LDA predicts that ordered W0.5Mo0.5Al5 (P312) has an average DOS within approximately ±0.4 eV of the Fermi level of 0.195 states/eV per atom.

BLYP predicts that AuCu5Sn6 (C2/m) (+3% biaxial strain in the (010) plane, other dimensions held) has an average DOS within approximately ±0.4 eV of the Fermi level of 0.405 states/eV per atom.

PBEsol gives WTiV2O8 (P2/m) (at 8 GPa) an average DOS within approximately ±0.4 eV of the Fermi level of 0.446 states/eV per atom, a spin polarization P close to the Fermi level of 74.95 % and a largest on-site spin moment of 1.506 μB.

PBEsol gives Hf2PtNiSi2 (P21/m) (in the unit cell of Ti2PtNiSi2) an average DOS within approximately ±0.4 eV of the Fermi level of 0.318 states/eV per atom.

PBEsol predicts that ZrHf2TiSe8 (C222) has an average DOS within approximately ±0.4 eV of the Fermi level of 0.230 states/eV per atom.

TPSS gives HfZr2N3 (C2/m) (uniaxial [001] strain of -3%, laterally clamped) an average DOS within approximately ±0.4 eV of the Fermi level of 0.308 states/eV per atom.

r2SCAN+rVV10 predicts that W2MoReS8 (P-6m2) has an average DOS within approximately ±0.4 eV of the Fermi level of 0.241 states/eV per atom.

PBEsol gives Ta6PtAl (P-4m2) (in the unit cell of Mo6PtAl) an average DOS within approximately ±0.4 eV of the Fermi level of 0.791 states/eV per atom.

PBE predicts that Sn2GePb5 (P3m1) has an average DOS within approximately ±0.4 eV of the Fermi level of 0.288 states/eV per atom.

PBE gives TaNbC2 (Pmm2) an average DOS within approximately ±0.4 eV of the Fermi level of 0.765 states/eV per atom and an energy measured from that of the P-6m2 ordering with an unlike-pair fraction of 25% of 0.373 meV/atom.

LAK gives NbMoSi4 (Cmme) an average DOS within approximately ±0.4 eV of the Fermi level of 0.253 states/eV per atom.

revTPSS predicts that WSe3 (P6/mmm) has an average DOS within approximately ±0.4 eV of the Fermi level of 0.716 states/eV per atom.

r²SCAN gives MgCo6P4 (P-6m2) an average DOS within approximately ±0.4 eV of the Fermi level of 0.547 states/eV per atom.

r²SCAN gives Sn4SiGeAs8 (Pm) an average DOS within approximately ±0.4 eV of the Fermi level of 0.251 states/eV per atom.

PBE predicts that Ta8C5 (R-3m) has an average DOS within approximately ±0.4 eV of the Fermi level of 0.428 states/eV per atom.

LDA predicts that Co (Fm-3m) (spins ferromagnetic) has an average DOS within approximately ±0.4 eV of the Fermi level of 1.263 states/eV per atom, a spin polarization P close to the Fermi level of -42.45 % and a largest on-site spin moment of 1.610 μB. When Co (cubic close-packed (fcc), nanocrystalline, Fm-3m) is measured, the ordered moment is 1.8 μB (film, 21.6 nm, for Co, 300 K, SQUID magnetometry).